{"formula": "CoRuSi4", "sg": "R-3m, no. 166", "case": "pressure: 15 GPa", "xc": "r2SCAN", "volume [Å³ per atom]": 12.8}
{"formula": "HfMo2S8", "sg": "P-3m1", "xc": "rVV10", "volume [Å³ per atom]": 25.5}
{"formula": "C2CaO6Sn", "sg": "R-3, no. 148", "case": "biaxially strained by -1.5% in the (0001) plane", "xc": "PBEsol", "volume [Å³ per atom]": 13.0}
{"formula": "orthorhombic Bi2Se3", "sg": "Pnma, no. 62", "case": "ε_[010] = +1.5%, uniaxial", "xc": "GFN1-xTB (tight binding)", "remark": "doubtful: it relaxed to a cell whose proportions differ from the given one's by over 8%", "volume [Å³ per atom]": 25.3, "experiment": "unstrained Bi2Se3 (Pnma): volume = 28.11 Å³/atom (diffraction)"}
{"formula": "Ba3CrO9Ta2", "sg": "P-3m1, no. 164", "case": "ε_[0001] = +2%, uniaxial", "xc": "r2SCAN", "volume [Å³ per atom]": 13.4}
{"formula": "C6H11I3N2O", "sg": "P2_1/c, no. 14", "case": "pressure: 2 GPa", "xc": "PBEsol", "volume [Å³ per atom]": 11.8, "experiment": "C6H11I3N2O (P21/c) at ambient pressure: volume = 13.64 Å³/atom (150 K, diffraction)"}
{"formula": "Ag4In3O4S4Sb", "sg": "I4mm, no. 107", "xc": "SevenNet-0 (machine-learned potential)", "volume [Å³ per atom]": 16.9}
{"formula": "Al3Ru4Ta", "sg": "P4/mmm, no. 123", "xc": "r2SCAN", "volume [Å³ per atom]": 13.9}